Computed values

As measured, FeBaO3 (Pm-3m) has a saturation moment per atom of 0.7 μB (cubic perovskite, powder, in a saturating field, magnetisation). Within DFT (LDA), cubic FeBaO$_3$ (Pm-3m, no. 221) is found to have a net magnetization of 0.71 μ_B/atom.
The (10-10) surface of IrNi5 (P-62m) (11.3 Å film) was studied in hybrid DFT (HSE06), where its net magnetization equals 0.93 μ_B/atom.